Li2NiW2O8 [P-1] / r2SCAN+U / computed band gap 3.72 eV
InAlTe2 [I4/mcm] / r2SCAN+rVV10 / computed band gap 0.05 eV
SSc5Se4 [I4/m, #87] / r²SCAN / computed band gap 0.00 eV
CeLi8O6 [R-3, #148] / r²SCAN / computed band gap 2.84 eV
CrHO2 [Pmn21, #31] / r2SCAN+U / computed band gap 2.85 eV [measured: CrHO2 (phase not stated): optical gap = 3.0 eV (n-type inner layer of passive film on Cr, pH 8.5 buffer, photocurrent spectroscopy)]
CuF4Pd [P21/c, #14] / r²SCAN / computed band gap 0.62 eV
F3HgNa [P213, #198] / r²SCAN / computed band gap 1.92 eV
HfO9Si3Sr [P-6c2, #188] / r²SCAN / computed band gap 5.40 eV
CuKSe [P63/mmc, #194] / r²SCAN / computed band gap 0.61 eV
AlB2-type B2Ta / r²SCAN / computed band gap 0.00 eV [measured: band gap = 0 eV (metallic, no gap)]
rutile MgF2 [P42/mnm] / r²SCAN / computed band gap 8.07 eV [measured: band gap = 12.4 eV (reflectance)]
Ga2Ge2O7 [P21/c] / r²SCAN / computed band gap 3.36 eV
Ag2AsBiSe4 [Imma, #74] / r²SCAN / computed band gap 0.00 eV
LaO3Yb [Pnma, #62] / r²SCAN / computed band gap 0.71 eV
GeLi2O4Zn [Pc, #7] / r²SCAN / computed band gap 3.85 eV
Cs2Li2O4Si [P-1, #2] / r²SCAN / computed band gap 4.65 eV